rev-vdW-DF2 predicts that SnGe3TeSe2S (Pm) (2 + 2 superlattice) has an average volume per atom of 25.2 A^3/atom.

GFN1-xTB (tight binding) gives ordered Ga0.5Al0.5As (R3m) an average volume per atom of 22.8 A^3/atom.

DFT (PBEsol) predicts that ZrTiGe2 (Pmma) has an average volume per atom of 17.2 A^3/atom.

PET-OMAD-S+D3(BJ) (machine-learned potential) gives GaIn2N3 (P3m1) an average volume per atom of 13.9 A^3/atom.

MACE-MPA-0+D3(BJ) (machine-learned potential) gives 3R-molybdenum diselenide an average volume per atom of 20.2 A^3/atom.

DFT (PBE) gives CHfNZr (P3m1) (1:1 superlattice) an average volume per atom of 12.4 A^3/atom.

Experimentally, NiGe (Pnma) has a volume of 13.40 Å³/atom (diffraction). DFT (PBEsol) predicts that orthorhombic nickel germanide (Pnma) has an average volume per atom of 13.5 A^3/atom.

SevenNet-0 (machine-learned potential) predicts that ordered Ga0.5Al0.25In0.25Sb (Pmm2) (1:1 superlattice) has an average volume per atom of 31.7 A^3/atom.

DFT (PBE) gives AuMg2Ni (P4/mmm) an average volume per atom of 16.1 A^3/atom.

SevenNet-0 (machine-learned potential) gives CoNiP2 (P-3m1) an average volume per atom of 12.0 A^3/atom.

PBE+D3 gives antiperovskite OSnSr3 (Pm-3m) an average volume per atom of 27.4 A^3/atom.

DFT (PBE) gives ordered Sn0.5Ge0.5Se (Cm) an average volume per atom of 25.8 A^3/atom.

DFT (PBEsol) predicts that NiPtV (P4/nmm) (1:1 superlattice) has an average volume per atom of 14.4 A^3/atom.

EAM (force field) predicts that AgAuCo2Fe4 (Pmmm) (2:2 superlattice) (remark: doubtful: it relaxed to a cell whose proportions differ from the given one's by over 8%) has an average volume per atom of 13.0 A^3/atom.

MACE-MPA-0 (machine-learned potential) gives ordered Hf1.5Zr1.5CN (R3) (2:2 superlattice) an average volume per atom of 14.7 A^3/atom.

DFT (PBEsol) gives ordered Sn0.75Si0.125Ge0.125 (P-4m2) (1:1 superlattice) an average volume per atom of 31.2 A^3/atom.